Computed values

rock-salt ThC (Fm-3m) by r²SCAN -> volume per atom 19.3 Å³/atom
phosphoryl trifluoride (POF<sub>3</sub>) (P-3m1) by HSE06 -> calculated E<sub>g</sub> (direct) 8.18 eV
indium(II) selenide (InSe) (Cc) by r²SCAN -> formation energy from the elements -0.56 eV per atom [expt.: InSe (R3m): formation enthalpy = -0.611 eV per atom (at 298 K)]
alpha-ThSi2-type calcium disilicide by r²SCAN -> shear modulus 44 GPa, modulus of elasticity 108 GPa
indium sulphide (In<sub>2</sub>S<sub>3</sub>) (Fddd), temperature: 300, bands: hse06, carriers: electrons, doping: 19 by r²SCAN's bands fitted to HSE06's (with spin-orbit coupling) -> E<sub>CBM</sub> − E<sub>VBM</sub> of the bands used (HSE06+SOC) 1.84 eV
gadolinium orthoferrite (GdFeO3) by r²SCAN+U (remark: the magnetic order is undecided) -> largest atom-resolved magnetic moment 6.85 μB, saturation magnetic polarisation J<sub>s</sub> 0.00 T, ferromagnetic stabilization energy relative to the lowest competing magnetic order -113 meV per magnetic atom [expt.: saturation magnetisation = 0.00942 T (orthoferrite (perovskite), 298 K, weak net moment of canted antiferromagnet)]
SiC<sub>3</sub> (Pnnm) by r²SCAN+rVV10 -> 1064 nm reflectivity contrast between light polarizations 71 points
Ca2PtInGaAs3 (P-3m1) by symmetry alone (an inversion centre) -> r2SCAN average energy separation of spin-split bands at the Fermi level 0.000 meV